According to DFT-PBEsol, L21 Cu₂NiSn has a N(E) within ~0.2 eV of EF of 0.421 states/eV per atom and an average Fermi velocity of 7.564 10⁵ m/s.

At the DFT-PBE level, 4H-Ge (-1% biaxial strain in the (0001) plane) shows a mean atomic volume of 24 Å3/atom. Experimentally, unstrained Ge (Fd-3m) has a volume of 22.63 Å³/atom (diffraction).

At the DFT-PBEsol level, TaVCo4 in F-43m (-1.2% uniaxial strain along [001]) (remark: doubtful) shows a magnetic moment per atom of 0.1 μ_B/atom.

At the HSE06@PBE level, a sheet of HgGeBr6 shows an ionization potential (IP) of 7.6 eV.

At the PBE+U level, Li2Fe3BiO8 in R-3m shows a magnetic moment per atom of 0.0 μ_B/atom.

At the DFT-PBE level, CdClI₂Mg₂P in P4/mmm, no. 123 (+1% uniaxial strain along [001]) shows an a-axis lattice constant of 5.670 Å, a unit-cell edge length c of 5.909 Å, a volumetric mass density of 4.207 g/cc, an average nearest-neighbor distance of 2.835 Å, a minimum first-shell distance around Cl of 2.835 Å and a maximum distance from Cl to its first-shell neighbors of 2.835 Å.

According to LAK, AsBiGe₂Te₅ in P3m1, no. 156 (P3m1 order with 30% unlike pairs) has a calculated electronic band gap of 0.0 eV.

According to DFT-HSE06, Cl₆ScY in R3, no. 146 has a calculated minimum direct band gap of 5.699 eV.

According to DFT-PBE, AlLaO₃ in P3m1, no. 156 (remark: doubtful: it includes the strain energy of another functional's geometry) has an enthalpy of formation of -2.6 eV/atom. Experiment gives La2Al2O6 (R-3c) a formation enthalpy of -3588 kJ/mol, or -3.7185 eV/atom (298 K).

At the DFT-PBEsol level, O₃SrTi in P6₃/mmc, no. 194 (remark: without LO-TO splitting) shows a highest Γ-point phonon frequency of 860 1/cm. As measured, O3SrTi (cubic perovskite, Pm-3m) has a highest zone-centre phonon of 546 cm⁻¹ (earlier experimental reports).

According to DFT (LDA), Br₅CsPbSn in Fmmm, no. 69 has a mean atomic volume of 31 Å3/atom.

According to DFT-PBEsol, Al₂Ga₃N₆Y in P3m1, no. 156 has an electron effective mass of 0.24 m0.

At the PBE+U level, LiNiHfO4 in Cmcm shows a mean atomic volume of 11 Å3/atom.

At the DFT-r2SCAN level, O₈Si₃Zr in Cmmm, no. 65 shows a volumetric mass density of 4.198 g/cc, an average nearest-neighbor distance of 1.755 Å, an a-axis lattice constant of 5.521 Å, a b of 9.907 Å, a unit-cell edge length c of 4.389 Å and an average of the 8 shortest interatomic distances from the Si site of 2.156 Å.

According to DFT-PBE, GeIn₆N₈Zn in P3m1, no. 156 (+3.38% shear strain between [1-100] and [0001]) has an average nearest-neighbor distance of 2.040 Å, a minimum first-shell distance around Zn of 2.033 Å and a maximum distance from Zn to its first-shell neighbors of 2.068 Å.

According to DFT-PBEsol, NbTe₄W in P6̄m2, no. 187 has a calculated electronic band gap of 0.0 eV.

According to DFT-PBE, Ba2ZrTiO6 in Amm2 has a maximum distance from Ti to its first-shell neighbors of 1.975 Å.

At the r²SCAN+rVV10 level, TaTe₂ in P6₃/mmc, no. 194 shows a N(E) within ~0.2 eV of EF of 0.729 states/eV per atom.

At the DFT-r2SCAN level, CHfNTi in Pm, no. 6 (-0.8% uniaxial strain along [001]) shows a calculated electronic band gap of 0.0 eV.

According to PET-MAD-S 1.6 (machine-learned potential), SnMoS2Se2 in P2/m (remark: doubtful: it includes the strain energy of another functional's geometry) has an enthalpy of formation of -0.5 eV/atom.

According to PBE+U, CrCs₂F₆Rb in Fm3̄m, no. 225 has an a-axis lattice constant of 9.355 Å.

At the HSE06@PBE level, Cd₂SSe in P3m1, no. 156 (+1.5% biaxial strain in the (11-20) plane) shows a calculated electronic band gap of 1.4 eV.

At the DFT-PBE level, tetragonal HfO₃Sr shows an enthalpy of formation of -3.4 eV/atom. Experimentally, HfO3Sr (monoclinic) has a formation enthalpy of -1827 kJ/mol, or -3.787 eV/atom.

According to DFT-PBEsol, ZnSnO3 in C2/m (-2% uniaxial strain along [010]) (remark: doubtful) has a mh* (harmonic average over directions) of 2.857 m0.